Calculations on orthorhombic InGaS2 (indium gallium sulfide) [I222, no. 23] with SevenNet-0 (machine-learned potential) (remark: without LO-TO splitting) yield a highest Γ-point phonon frequency of 333 cm⁻¹.
Calculations on a free-standing 2D crystal of MoS2 (molybdenum sulfide) (+0.8% in-plane uniaxial strain perpendicular to the shortest lattice vector) with GFN1-xTB (tight binding) yield a lowest optical-branch frequency at the BZ center (negative for an imaginary mode) of 239.4 cm⁻¹.
Calculations on a free-standing 2D crystal of Ga2 S1 Se1 with HSE06@PBE (remark: doubtful) yield an electron affinity χ of 3.86 eV.
Calculations on trigonal Re1 S2 Se2 Ta1 [P3m1, no. 156] with DFT (LDA) yield an E_f of -0.69 eV atom⁻¹.
With DFT-PBE, we obtain for a free-standing 2D crystal of HfVS4 (hafnium vanadium sulfide) (in the HfVSe4 lattice) a theoretical band gap of 0.00 eV.
With DFT-PBEsol, we obtain for beta-Ag2Te a distance from silver to the closest atom in its first coordination shell of 2.816 Å and a longest Ag–neighbour distance in the first coordination sphere of 3.107 Å.
With GLLB-SC, we obtain for a free-standing 2D crystal of Hf2 S5 Se3 Zr2 a theoretical minimum direct band gap of 1.742 eV.
With rigid-ion Morse (force field), we obtain for cubic BaZrO3 (under uniaxial strain of +2.4% in the [111] direction, other dimensions fixed) a lowest optical-branch frequency at the BZ center (negative for an imaginary mode) of 120.7 cm⁻¹.
Calculations on monoclinic Fe5CoNi2B8 (iron cobalt nickel boride) [Pm, no. 6] (uniaxial strain ε = -2% along [100]) with MACE-MPA-0 (machine-learned potential) yield a total energy per atom referenced to zero strain of 2.024 meV per atom and a tension-positive uniaxial stress of -4.231 GPa.
With rev-vdW-DF2, we obtain for orthorhombic B2 C1 Hg1 Sn1 [Pmn2_1, no. 31] an E_f of 0.68 eV atom⁻¹.
Calculations on monoclinic Mg1 O3 Si1 [Cm, no. 8] with DFT-r2SCAN yield a mass per unit volume of 3.288 g/cm^3, a mean nearest-neighbour distance of 1.734 Å, a lattice constant a of 12.78 Å, a cell parameter along the b axis of 2.789 Å, a unit cell dimension c of 5.834 Å and an angle between the a and c axes of the conventional cell of 102.7 deg. In experiments on Mg1 O3 Si1 (enstatite, Pbca), the density is 3.209 g/cm³ (298 K, specific gravity).
With DFT-PBE, we obtain for tetragonal CsZr2P2 (cesium zirconium phosphide) [I4/mmm, no. 139] a cell volume per atom of 31.2 Å3/atom.
With DFT-PBE, we obtain for monoclinic C2 Cr1 Mo1 Se2 [P2/m, no. 10] a cell volume per atom of 15.1 Å3/atom.
Calculations on rocksalt GaP with PET-OMat-S (machine-learned potential) yield a Hill-averaged shear modulus GH of 25.88 GPa, a VRH-averaged elastic modulus E of 71.07 GPa and a relative energy vs. the Pa-3 polymorph of 243.0 meV per atom. Experimentally, GaP (F-43m) has a shear modulus of 55.3 GPa (isotropic average of measured elastic constants) and a Young's modulus of 139 GPa (polycrystal, 298 K).
With DFT (LDA), we obtain for tetragonal CdSnO2 (cadmium tin oxide) [P4mm, no. 99] a cell volume per atom of 15.8 Å3/atom.
Calculations on Rh (pressurized to 3 GPa) with LAK yield a density of states within about 0.2 eV of the Fermi energy of 1.338 states/eV per atom and an average Fermi velocity of 5.990 10⁵ m/s.